Calculated properties

At the r2SCAN level, AgMgSrZn in R3m, No. 160 shows a DOS near EF (about ±0.2 eV) of 0.532 states/eV per atom and a Fermi-surface average of vF of 6.577 10⁵ m/s.
According to MACE-MPA-0 (machine-learned potential), substitutional Hg on the In site (Hg_In) in HfIn2 in P4/mmm, No. 123 (1 in 16) has an energy of substitution of 0.26 eV.
As measured, BaLa2ZnO5 (I4/mcm) has an optical gap of 4.7 eV (roughly, from a Tauc plot for an indirect gap, at an unstated temperature, by diffuse reflectance, on a powder). At the GW (G₀W₀@PBEsol) level, Sr substituting for Ba in BaLa2ZnO5 in I4/mcm (1 in 4) shows a calculated widest band gap in the vicinity of the Fermi level of 4.955 eV and a calculated energy gap between occupied and unoccupied states of 4.955 eV.
At the r2SCAN level, the (11-20) facet of AlIn4N3P2 in R3m, No. 160 (5.5 Å film) shows a mean nearest-neighbor separation of 2.152 Å, a film thickness (nucleus to nucleus) of 4.825 Å and a closest atom–atom distance of 1.807 Å.
At the BEEF-vdW level, NbSn3S8 in C2/m shows a DOS near EF (about ±0.4 eV) of 0.233 states/eV per atom.
According to LDA, the (001) facet of Al3NiY in Pnma, No. 62 (21.1 Å film) has a DOS near EF (about ±0.2 eV) of 0.441 states/eV per atom.
At the HSE06+D3 level, a sheet of Ga2TeSe in P63mc (3 layers) shows a conduction-band effective mass of 0.16 mₑ.
According to PET-OMat-S+D3(BJ) (machine-learned potential), AuPS2 in Pm, No. 6 has a K0 of 29 GPa.
At the LDA level, Pd14CuBi in Amm2 shows a DOS near EF (about ±0.4 eV) of 1.374 states/eV per atom.
At the PBEsol level, the (11-20) facet of Co3Ni2Pd in P-6m2, No. 187 (7.6 Å film) shows a DOS near EF (about ±0.2 eV) of 1.294 states/eV per atom, a spin polarization near EF of -78.38 % and a maximum atom-resolved spin moment of 1.987 μ_B.
According to r2SCAN, substitutional S on the N site (S_N) (next to 1 Al, 3 Sc and 2 Y) in AlN6Sc4Y in Cm, No. 8 (1 in 12) has a lattice parameter along the a axis of 16.85 Å, a length of lattice vector b of 3.276 Å, a lattice parameter c of 5.596 Å, a mean dopant-site bond length (CN = 6) of 2.466 Å and a change in cell volume per atom of 4.987 %.
At the N12 level, a 2D form of BrSbTe in P3m1, No. 156 (2 layers) (remark: doubtful) shows an E_vac − E_VBM of 6.12 eV.